Computed values

Calculations on Li2Cd2AlP3 (space group Imm2) with r2SCAN, averaged at 300 K yield an average effective mass of holes of 0.40 m₀.

With r2SCAN+rVV10, averaged at 300 K, we obtain for vacancy-ordered double perovskite Rb2HfBr6 an average effective mass of holes of 1.48 m₀.

With r2SCAN, averaged at 300 K, we obtain for MnInAsSe (space group R3m) an average effective mass of holes of 0.53 m₀.

Calculations on YHf2TaO8 (space group P2/c) with r2SCAN, averaged at 300 K yield an average effective mass of holes of 1.39 m₀.

With r2SCAN+D4, averaged at 300 K, we obtain for 3R-MoS2 (space group R3m) an average effective mass of holes of 0.76 m₀. When MoS2 (2H, P63/mmc) is measured, the hole mass is 0.8 m_e (in the basal plane, 20 K, ARPES).

With a calculation of effective masses (r2SCAN on HSE06's structure, without spin-orbit coupling), we obtain for chalcopyrite CaGeN2 an average effective mass of holes of 1.04 m₀, an electron DOS mass of 0.32 m₀, a m*e along the lightest axis of 0.29 m₀, a m*e along the heaviest axis of 0.35 m₀, an interband spacing to the next-higher band at the electron band edge of 1.29 eV and a valence-band density-of-states effective mass in r2SCAN of 1.27 m₀.

With r2SCAN+rVV10, averaged at 300 K, we obtain for wurtzite MgS (space group P63mc) an average effective mass of holes of 1.27 m₀.

Calculations on PbGe2O5 (space group C2/c) with r2SCAN, averaged at 300 K yield an average effective mass of holes of 1.26 m₀.